Calculated properties

Compound & Space group & System & Functional & Volume [Å³ per atom] & lab value \\
\hline
CdRu$_2$Sc$_3$ & P4/mmm & - & DFT-HSE06 & 18 & - \\
GaInO$_3$ & Cmc2$_1$ & uniaxial [100] strain of -1.5% & rVV10 & 13 & unstrained GaInO3 (P63/mmc): volume = 11.42 Å³/atom (diffraction) \\
SnHf$_2$Se$_4$Te$_2$ & P3m1 & - & rVV10 & 28 & - \\
MgBa$_2$Te$_2$F$_2$ & P$\bar{4}$m2 & - & SevenNet-0 (machine-learned potential) & 29 & - \\
Ni$_2$GeO$_4$ & Fd$\bar{3}$m & under biaxial strain of +2% in the (001) plane & DFT-HSE06 & 10 & - \\
Nb3Rh & Pm-3n & -1% uniaxial strain along [110] & optPBE-vdW & 17 & unstrained Nb3Rh (Pm-3n): volume = 16.73 Å³/atom (diffraction) \\
chalcopyrite SnZnN$_2$ & I$\bar{4}$2d & at 2.5 GPa & DFT-HSE06 & 13 & - \\
GaCuNiSr & R3m & - & DFT-r2SCAN & 20 & - \\
zinc-blende CdS & F$\bar{4}$3m & under biaxial strain of +0.5% in the (110) plane & PET-OMat-S (machine-learned potential) & 26 & unstrained CdS (F-43m): volume = 24.81 Å³/atom (diffraction) \\
Zn$_2$OSe & P3m1 & at 1 GPa & r2SCAN+D3(BJ) & 17 & - \\
Al$_4$Ir$_5$W & P4/mmm & - & BEEF-vdW & 14 & - \\
ordered MgS$_{0.6}$Se$_{0.2}$Te$_{0.2}$ & Imm2 & at 2 GPa & DFT (LDA) & 24 & - \\